## Nb2HgC (P-3m1)
DFT-r2SCAN results
bulk modulus: 162 GPa

## Ca3Al2Ge3O12 (Ia-3d), (110) surface
DFT-r2SCAN results
ionization energy: 6.06 eV

## ZrHfGeO6 (P321, No. 150)
DFT-r2SCAN results
density: 7.11 g/cm³
energy above competing phases: 55 meV/atom
cohesive energy: 6.74 eV/atom

## Sn2Cu3LiO6 (C2/m, No. 12)
DFT-HSE06 results
computed least direct gap: 2.03 eV
computed band gap with spin-orbit coupling: 2.02 eV
experiment: Sn2Cu3LiO6 (C2/c): band gap 2.2 eV (powder, diffuse reflectance at room temperature)

## LaBa6O7 (I4/mmm, No. 139)
SCAN results
formation energy: -2.82 eV per atom

## Al4Sc2Be2O11 (C2/c, No. 15), (310)-oriented surface
DFT-r2SCAN results
surface energy: 1.48 J/m²

## Li5Mn6O16 (R32), neutral O vacancy, O-rich
DFT-r2SCAN results
formation energy: -0.25 eV

## Fe3Zr (R-3m, No. 166), (10-14)-oriented surface
DFT-r2SCAN results
surface energy: 2.50 J/m²